Calculated properties

At the GGA-PBE level, Co3CuBi8 (R-3) shows a length of lattice vector a of 9.519 Å and a cell length c of 11.00 Å.
According to PBE0@PBE, ordered Sn0.5Ge2.5N4 (Pm, monoclinic) has a calculated bandgap of 3.71 eV.
At the PBE0@PBE level, ordered AlAs0.5P0.5 (P-4m2, tetragonal) (uniaxially strained by -3% along [001]) shows a calculated bandgap of 2.44 eV.
According to GGA-PBEsol, a freestanding sheet of SnAsSe has an E_vac − E_CBM of 4.08 eV.
At the SevenNet-l3i5 (machine-learned potential) level, B-α CsSnI3 (uniaxially strained by +1% along [001]) shows a cell volume per atom of 50.0 Å3/atom. Measurements on unstrained CsSnI3 (Pnma) find a volume of 43.59 Å³/atom (300 K, diffraction).
At the vdW-DF-cx level, Cd3SeTe2 (C2) (remark: doubtful: the gap is so narrow that the bands may be crossed or inverted) shows a calculated smallest direct gap of 0.235 eV.
According to r²SCAN, MgGeN2 (P3m1, trigonal) (uniaxially strained by -1.5% along [0001]) has an average lateral strain of 0.297 %.
At the GGA-PBEsol level, Mn2CoNi (Pmmm) (-1.5% biaxial strain in the (001) plane, other dimensions held) shows a calculated bandgap of 0.00 eV.
At the SevenNet-0+D3(BJ) (machine-learned potential) level, PrBiTe2Cl2 (P4mm, tetragonal) shows a cell volume per atom of 28.0 Å3/atom.
At the GGA-PBE level, Ge3Si3N8 (C2) (+1% uniaxial strain along [100]) shows a length of lattice vector a of 9.525 Å, a unit-cell parameter b of 6.649 Å, a cell length c of 6.655 Å, a density of 4.591 g cm⁻³, a nearest-neighbor distance averaged over all atoms of 1.775 Å and a minimum first-shell distance around Ge of 1.848 Å.
According to LDA, CoFe (R-3m, rhombohedral) (remark: doubtful) has an energy relative to the P2/c phase of -91.11 meV/atom.
According to GGA-PBE, S (C2/m, monoclinic) (remark: doubtful) has a density of states within about 0.2 eV of the Fermi energy of 0.392 states/eV per atom and a mean Fermi velocity ⟨vF⟩ of 4.582 10⁵ m/s.